{"formula": "KPb2Cl5", "sg": "P21/c", "xc": "PBEsol", "remark": "it relaxed far from the starting structure; without LO-TO splitting", "highest zone-center phonon frequency [cm-1]": 213}
{"formula": "ilmenite cobalt metatitanate", "xc": "PBE+D3", "remark": "D3 may have made this false; without LO-TO splitting", "highest zone-center phonon frequency [cm-1]": 649, "measured": "highest zone-centre phonon 695 cm⁻¹ (powder, Raman spectroscopy)"}
{"formula": "spinel zinc cobaltite", "xc": "r2SCAN", "remark": "without LO-TO splitting", "highest zone-center phonon frequency [cm-1]": 725, "measured": "ZnCo2O4 (spinel, Fd-3m): highest zone-centre phonon 686.31 cm⁻¹ (A1g, Raman-active modes only, cation-disordered electrodeposited film)"}
{"formula": "1T-zirconium(IV) sulfide", "sg": "No. 164", "xc": "RPBE", "remark": "it relaxed far from the starting structure; without LO-TO splitting", "highest zone-center phonon frequency [cm-1]": 317, "measured": "highest zone-centre phonon 335 cm⁻¹ (Raman at room temperature)"}
{"formula": "NiO", "sg": "Fm-3m", "xc": "vdW-DF2", "remark": "without LO-TO splitting", "highest zone-center phonon frequency [cm-1]": 305, "measured": "highest zone-centre phonon 399 cm⁻¹ (at room temperature, by infrared reflectivity, on a single crystal)"}
{"formula": "sulvanite (Cu3S4V)", "xc": "revPBE+D3", "remark": "without LO-TO splitting", "highest zone-center phonon frequency [cm-1]": 439}
{"formula": "rock-salt KBr", "sg": "Fm-3m", "xc": "r²SCAN+D4", "remark": "without LO-TO splitting", "highest zone-center phonon frequency [cm-1]": 119, "measured": "KBr (Fm-3m): highest zone-centre phonon 115 cm⁻¹ (film, far-infrared transmission)"}
{"formula": "CZTSe (Cu2ZnSnSe4)", "sg": "No. 121", "xc": "optB88-vdW", "remark": "without LO-TO splitting", "highest zone-center phonon frequency [cm-1]": 213, "measured": "Cu2ZnSnSe4 (I-4): highest zone-centre phonon 236 cm⁻¹ (powder, Raman)"}
{"formula": "MgFe2O4", "sg": "Imma", "xc": "LDA", "remark": "without LO-TO splitting", "highest zone-center phonon frequency [cm-1]": 646}
{"formula": "galena (lead sulphide)", "sg": "No. 225", "xc": "r²SCAN-L", "remark": "without LO-TO splitting", "highest zone-center phonon frequency [cm-1]": 40, "measured": "highest zone-centre phonon 65 cm⁻¹ (at 300 K)"}
{"formula": "cubic cadmium(II) fluoride", "xc": "HSE06", "remark": "without LO-TO splitting", "highest zone-center phonon frequency [cm-1]": 300, "measured": "highest zone-centre phonon 315 cm⁻¹ (300 K, Raman scattering)"}
{"formula": "rock-salt RbBr", "sg": "Fm-3m", "xc": "LDA", "remark": "without LO-TO splitting", "highest zone-center phonon frequency [cm-1]": 99, "measured": "RbBr (Fm-3m): highest zone-centre phonon 88 cm⁻¹ (film, far-infrared transmission)"}
{"formula": "schafarzikite (FeO4Sb2)", "xc": "MS2", "remark": "without LO-TO splitting", "highest zone-center phonon frequency [cm-1]": 655, "measured": "highest zone-centre phonon 709 cm⁻¹ (polarised Raman)"}
{"formula": "wurtzite CdS", "sg": "P63mc", "xc": "PET-OMat, harmonic, on a structure that the potential relaxed and DFT didn't", "remark": "without LO-TO splitting", "highest zone-center phonon frequency [cm-1]": 281, "measured": "CdS (F-43m): highest zone-centre phonon 246 cm⁻¹ (film, 4.1 nm, 100 K, in situ resonant Raman)"}
{"formula": "cubic barium fluoride", "xc": "B3LYP", "remark": "without LO-TO splitting", "highest zone-center phonon frequency [cm-1]": 234, "measured": "highest zone-centre phonon 240.9 cm⁻¹ (fluorite, single crystal, 300 K, Raman spectroscopy)"}
{"formula": "tetragonal terbium orthophosphate", "xc": "vdW-DF2", "remark": "without LO-TO splitting", "highest zone-center phonon frequency [cm-1]": 959, "measured": "highest zone-centre phonon 1049 cm⁻¹ (zircon, single crystal, 298 K, highest Raman-active mode, B1g internal; 11 of 12 expected Raman modes observed, polarized Raman)"}
{"formula": "geikielite (MgTiO3)", "sg": "R-3", "xc": "MS2", "remark": "without LO-TO splitting", "highest zone-center phonon frequency [cm-1]": 709, "measured": "highest zone-centre phonon 714 cm⁻¹ (powder, 293 K, Raman spectroscopy)"}
{"formula": "tungsten telluride (WTe2)", "sg": "No. 31", "xc": "LDA", "remark": "without LO-TO splitting", "highest zone-center phonon frequency [cm-1]": 239}
{"formula": "alpha-tin", "sg": "No. 227", "xc": "optB88-vdW", "remark": "without LO-TO splitting", "highest zone-center phonon frequency [cm-1]": 173, "measured": "Sn (alpha-Sn, diamond structure, Fd-3m): highest zone-centre phonon 197 cm⁻¹ (film, Raman spectroscopy)"}
{"formula": "lithium fluoride (LiF)", "xc": "AM05", "remark": "without LO-TO splitting", "highest zone-center phonon frequency [cm-1]": 284, "measured": "highest zone-centre phonon 305.2 cm⁻¹"}
{"formula": "rock-salt tin monotelluride", "sg": "No. 225", "xc": "r²SCAN+D3", "remark": "negative for an imaginary frequency, so the structure is unstable in this method; without LO-TO splitting", "highest zone-center phonon frequency [cm-1]": -34, "measured": "zone-centre TO phonon 3.2 meV, or 25.8 cm⁻¹ (rock salt, 4 K)"}
{"formula": "cubic cuprous nitride", "xc": "PET-OMat, harmonic, on a structure that the potential relaxed and DFT didn't", "remark": "without LO-TO splitting", "highest zone-center phonon frequency [cm-1]": 640, "measured": "Cu3N (cubic anti-ReO3, Pm-3m): highest zone-centre phonon 629.1 cm⁻¹ (film, FTIR reflectivity and transmissivity)"}
{"formula": "zinc-blende AlP", "sg": "F-43m", "xc": "RPBE", "remark": "without LO-TO splitting", "highest zone-center phonon frequency [cm-1]": 420, "measured": "zone-centre TO phonon 54.5 meV (zincblende)"}
{"formula": "Y-123 (Ba2YCu3O7)", "sg": "No. 47", "xc": "BLYP", "remark": "without LO-TO splitting", "highest zone-center phonon frequency [cm-1]": 528}